monoclinic La2LuO6Y [#14] | r2SCAN meta-GGA | density 7.08 g/cm^3 | E_hull (compound itself excluded from the hull) 9 meV per atom | cohesive energy (E_coh) 7.11 eV atom⁻¹
matlockite-type BrFPb | r2SCAN+rVV10 | heat of formation -1.89 eV atom⁻¹
(10-14) rhombohedral KS2Sc surface [#166] | DFT (PBE) | E_vac − E_VBM 4.69 eV
CeHfRe4 [P-3m1], (0001) surface | DFT (PBE) | E_vac − E_F 2.55 eV
orthorhombic BBe2CsS4 [#46] | r2SCAN+rVV10 | density 2.71 g/cm^3 | E_hull (compound itself excluded from the hull) 74 meV per atom | cohesive energy (E_coh) 4.46 eV atom⁻¹
(001) tetragonal BiYZr surface [#129] | DFT (PBE) | surface formation energy 0.72 J m-2
ZnAl2O4 spinel [Fd-3m] | r2SCAN meta-GGA | ionisation energy of a hydrogen-like donor 88.84 meV | a_B* of a hydrogen-like donor 9.4 angstrom | static relative permittivity ε_r screening a point charge 8.6
monoclinic Li3InCl6 [C2/m] | r2SCAN+rVV10 | magnetization M 0.00 μB/atom
monoclinic AlCaI3Te [#11] | r2SCAN+rVV10 | heat of formation -1.16 eV atom⁻¹
monoclinic Ge2PbRh3 [#14] | r2SCAN meta-GGA | density 10.88 g/cm^3 | E_hull (compound itself excluded from the hull) 9 meV per atom | cohesive energy (E_coh) 4.93 eV atom⁻¹ | DOS(E_F) 0.32 per eV per atom
3R-CNb2S2 | r2SCAN+rVV10 | density 5.47 g/cm^3 | cohesive energy (E_coh) 6.50 eV atom⁻¹ | DOS(E_F) 0.16 per eV per atom
hexagonal O3W [#185] | r2SCAN+rVV10 | volume 15.0 Å3/atom; vs experiment: O3W (P21/c): volume 13.24 Å³/atom (diffraction)